{"compound": "tetragonal Mg2CrPSe", "space_group": "P4/nmm", "method": "r2SCAN+rVV10", "volume [Å³ per atom]": 17.7}
{"compound": "orthorhombic BeB7", "space_group": "Ima2", "method": "r2SCAN+rVV10", "volume [Å³ per atom]": 7.5}
{"compound": "orthorhombic Ca2Pt3", "space_group": "Cmce", "method": "DFT (r2SCAN)", "volume [Å³ per atom]": 21.1}
{"compound": "cubic K3MnS4", "space_group": "I-43m", "method": "DFT (r2SCAN)", "volume [Å³ per atom]": 27.6}
{"compound": "Hf4AsTe3", "space_group": "P-6m2", "method": "DFT (r2SCAN)", "volume [Å³ per atom]": 22.6}
{"compound": "rhombohedral lutetium(III) oxide", "space_group": "R-3c", "system": "no spin", "experimental value": "Lu2O3 (I213): volume = 13.94 Å³/atom (diffraction)", "method": "DFT-PBE", "volume [Å³ per atom]": 13.9}
{"compound": "Fe2Co3IrSi2", "space_group": "P-4m2", "method": "DFT (r2SCAN)", "volume [Å³ per atom]": 11.7}
{"compound": "tetragonal Pt2CuCd", "space_group": "P4/mmm", "method": "DFT (r2SCAN)", "volume [Å³ per atom]": 15.2}
{"compound": "Mn4O7", "space_group": "P-1", "method": "r2SCAN+U", "volume [Å³ per atom]": 10.1}
{"compound": "tetragonal Li3TlSnSe4", "space_group": "P-42m", "method": "DFT (r2SCAN)", "volume [Å³ per atom]": 30.8}
{"compound": "Rb2KMgCl5", "space_group": "P4/mmm", "method": "r2SCAN+rVV10", "volume [Å³ per atom]": 29.4}
{"compound": "Fe2MoO4", "space_group": "Pma2", "method": "DFT (r2SCAN)", "volume [Å³ per atom]": 11.0}
{"compound": "Sm2Mg3Cd", "space_group": "P-3m1", "method": "DFT (r2SCAN)", "volume [Å³ per atom]": 25.9}
{"compound": "orthorhombic YCuAs", "space_group": "Pnma", "method": "DFT (r2SCAN)", "volume [Å³ per atom]": 18.4}
{"compound": "orthorhombic NaV2Se4", "space_group": "Pnnm", "method": "DFT (r2SCAN)", "volume [Å³ per atom]": 22.0}
{"compound": "rhombohedral RbLuO2", "space_group": "R-3m", "experimental value": "volume = 15.98 Å³/atom (diffraction)", "method": "DFT-PBE", "volume [Å³ per atom]": 16.7}
{"compound": "tetragonal SrVN2", "space_group": "P4/nmm", "method": "DFT (r2SCAN)", "volume [Å³ per atom]": 13.8}
{"compound": "monoclinic AgAl3Te5", "space_group": "P21", "method": "DFT (r2SCAN)", "volume [Å³ per atom]": 31.6}
{"compound": "CaEuNH", "space_group": "R3m", "method": "DFT (r2SCAN)", "volume [Å³ per atom]": 16.7}
{"compound": "triclinic bromine(I) chloride", "space_group": "P-1", "method": "r2SCAN+rVV10", "volume [Å³ per atom]": 28.9}
{"compound": "monoclinic Sr4AuN2Cl", "space_group": "P2/m", "method": "DFT (r2SCAN)", "volume [Å³ per atom]": 23.7}
{"compound": "monoclinic Li4VO4Cl", "space_group": "P21", "method": "DFT (r2SCAN)", "volume [Å³ per atom]": 11.8}
{"compound": "cubic Lu6Ni9Zn14", "space_group": "Fm-3m", "method": "DFT (r2SCAN)", "volume [Å³ per atom]": 14.8}
{"compound": "CoNiSn", "space_group": "P63/mmc", "experimental value": "volume = 12.76 Å³/atom (diffraction)", "method": "r2SCAN+rVV10", "volume [Å³ per atom]": 13.6}